Task: estimate the HSE06 result for orthorhombic ZnCdS$_2$ (space group Pmm2, No. 25).
Answer: calculated widest gap in the density of states around E$_F$ 2.510 eV and calculated energy of the lowest unoccupied state relative to the highest occupied state 2.510 eV

Task: estimate the r2SCAN result for rhombohedral TiAg$_3$F$_7$ (space group R3m, No. 160).
Answer: calculated widest gap in the density of states around E$_F$ 1.966 eV and calculated energy of the lowest unoccupied state relative to the highest occupied state 1.966 eV

Q: What does DSH give for Ga substituting for B in h-BN (space group P63/mmc) (5.56% Ga)?
A: The calculated widest gap in the density of states around E$_F$ is 6.032 eV and the calculated energy of the lowest unoccupied state relative to the highest occupied state is 6.032 eV.
In the lab, undoped BN (hexagonal, P63/mmc) shows a band gap of 5.9 eV.

Q: What does r2SCAN+rVV10 give for orthorhombic CrSc$_2$SbO$_8$ (space group Cmmm, No. 65)?
A: The calculated widest gap in the density of states around E$_F$ is 0.494 eV and the calculated energy of the lowest unoccupied state relative to the highest occupied state is 0.494 eV.

Q: What does HSE06 give for SrAuP (space group P213)?
A: The calculated widest gap in the density of states around E$_F$ is 1.139 eV and the calculated energy of the lowest unoccupied state relative to the highest occupied state is 1.139 eV.

Q: What does MN12-SX give for orthorhombic Ga$_4$TeSe$_3$ (space group Pmn2$_1$, No. 31)?
A: The calculated widest gap in the density of states around E$_F$ is 1.092 eV and the calculated energy of the lowest unoccupied state relative to the highest occupied state is 1.092 eV.

Task: estimate the DD-r2SCANH result for tellurium at the sulfur position (5-fold site) in monoclinic Y$_2$OS$_2$ (space group P2$_1$/c, No. 14) (site fraction 1/16).
Answer: calculated widest gap in the density of states around E$_F$ 3.697 eV and calculated energy of the lowest unoccupied state relative to the highest occupied state 3.697 eV

Task: estimate the r2SCAN result for a neutral barium vacancy in cubic Y$_2$BaO$_4$ (space group Fd$\bar{3}$m, No. 227) (28 atoms/cell).
Answer: calculated widest gap in the density of states around E$_F$ 3.478 eV and calculated energy of the lowest unoccupied state relative to the highest occupied state 0.391 eV

Task: estimate the HISS result for ytterbium at the silicon position (site 1 of 2) in keatite (SiO$_2$) (space group P4$_3$2$_1$2, No. 96) (site fraction 1/12) (remark: doubtful).
Answer: calculated widest gap in the density of states around E$_F$ 5.090 eV
Measurements on undoped SiO2 (phase not stated) find a band gap of 9.0 eV (300 K).

Task: estimate the GAM result for sulfur at the iodine position in orthorhombic AuI (space group Cmcm, No. 63) (site fraction 1/16).
Answer: calculated widest gap in the density of states around E$_F$ 1.605 eV and calculated energy of the lowest unoccupied state relative to the highest occupied state 0.000 eV

Q: What does TASK give for a neutral nitrogen vacancy (next to 1 Al, 2 Sc and 3 Y) in monoclinic AlSc$_4$Y$_3$N$_8$ (space group P2, No. 3) (32 atoms/cell)?
A: The calculated widest gap in the density of states around E$_F$ is 0.441 eV and the calculated energy of the lowest unoccupied state relative to the highest occupied state is 0.000 eV.

Task: estimate the HSE06 result for a neutral Pb vacancy (site 1 of 2) in Pb3SnS4 (space group Pmn21) (32-atom cell).
Answer: calculated widest gap in the density of states around E$_F$ 0.814 eV and calculated energy of the lowest unoccupied state relative to the highest occupied state 0.814 eV

Q: What does HSE06 give for a neutral aluminum vacancy (site 2 of 4) in triclinic Al$_2$GaN$_2$P (space group P1, No. 1) (24 atoms/cell)?
A: The calculated widest gap in the density of states around E$_F$ is 0.303 eV and the calculated energy of the lowest unoccupied state relative to the highest occupied state is 0.000 eV.

Q: What does MN15 give for cerium at the tungsten position in 2H-WTe$_2$ (site fraction 1/8) (remark: doubtful)?
A: The calculated widest gap in the density of states around E$_F$ is 1.271 eV and the calculated energy of the lowest unoccupied state relative to the highest occupied state is 1.271 eV.
When WTe2 (1T', 6-layer polytype) is measured, the band gap is 0.06 eV (quantum spin Hall monolayer on bilayer graphene/6H-SiC, ARPES).

Q: What does CAM-B3LYP give for monoclinic GaIn$_7$Se$_7$S (space group Pm, No. 6)?
A: The calculated widest gap in the density of states around E$_F$ is 3.535 eV and the calculated energy of the lowest unoccupied state relative to the highest occupied state is 3.535 eV.

Q: What does r2SCANh give for Al substituting for Ga in In2GaP3 (space group P21) (1 in 4)?
A: The calculated widest gap in the density of states around E$_F$ is 1.863 eV and the calculated energy of the lowest unoccupied state relative to the highest occupied state is 1.863 eV.

Q: What does r2SCAN+rVV10 give for a neutral magnesium vacancy (site 1 of 2) in monoclinic ZnSn$_3$Mg$_2$O$_6$ (space group Pm, No. 6) (24 atoms/cell) (remark: doubtful: the moment doesn't fit the electron count, so bands are partly filled on this k-mesh)?
A: The calculated widest gap in the density of states around E$_F$ is 0.712 eV and the calculated energy of the lowest unoccupied state relative to the highest occupied state is 0.000 eV.

Q: What does HSE06 give for lead at the manganese position in triclinic MnCsTe$_2$ (space group P$\bar{1}$, No. 2) (site fraction 1/8)?
A: The calculated widest gap in the density of states around E$_F$ is 0.750 eV, the calculated energy of the lowest unoccupied state relative to the highest occupied state is 0.000 eV, the net spin magnetization integrated over the cell is 3.004 Bohr magnetons and the largest on-site spin moment is 4.281 Bohr magnetons.

Q: What does HSE06 give for phosphorus at the sulfur position in tetragonal Al$_2$SSe$_2$ (space group I4$_1$md, No. 109) (site fraction 1/6)?
A: The calculated widest gap in the density of states around E$_F$ is 1.655 eV, the calculated energy of the lowest unoccupied state relative to the highest occupied state is 1.655 eV, the net spin magnetization integrated over the cell is 1 Bohr magnetons and the largest on-site spin moment is 0.463 Bohr magnetons.

Task: estimate the LC-ωPBE result for monoclinic WCoSr$_2$O$_6$.
Answer: calculated widest gap in the density of states around E$_F$ 8.085 eV, calculated energy of the lowest unoccupied state relative to the highest occupied state 8.085 eV and largest on-site spin moment 2.693 Bohr magnetons
When WCoSr2O6 (P21/c) is measured, the ordered moment is 2.35 μB (powder, for Co, 4 K, neutron diffraction).

Task: estimate the r2SCANh result for Ba3HfFe2O9 (space group P-3m1) (remark: doubtful).
Answer: calculated widest gap in the density of states around E$_F$ 0.252 eV and calculated energy of the lowest unoccupied state relative to the highest occupied state 0.252 eV

Task: estimate the HSE06 result for a neutral selenium vacancy (next to 4 Cd) in monoclinic HgCd$_4$S$_2$Se$_3$ (space group Cm, No. 8) (30 atoms/cell).
Answer: calculated widest gap in the density of states around E$_F$ 1.153 eV and calculated energy of the lowest unoccupied state relative to the highest occupied state 1.153 eV

Task: estimate the DD-RSH-CAM result for US2O9 (space group P-1, no. 2).
Answer: calculated widest gap in the density of states around E$_F$ 8.211 eV and calculated energy of the lowest unoccupied state relative to the highest occupied state 8.211 eV

Task: estimate the DD-r2SCANH result for CdZn3STe3 (space group Pm).
Answer: calculated widest gap in the density of states around E$_F$ 2.024 eV and calculated energy of the lowest unoccupied state relative to the highest occupied state 2.024 eV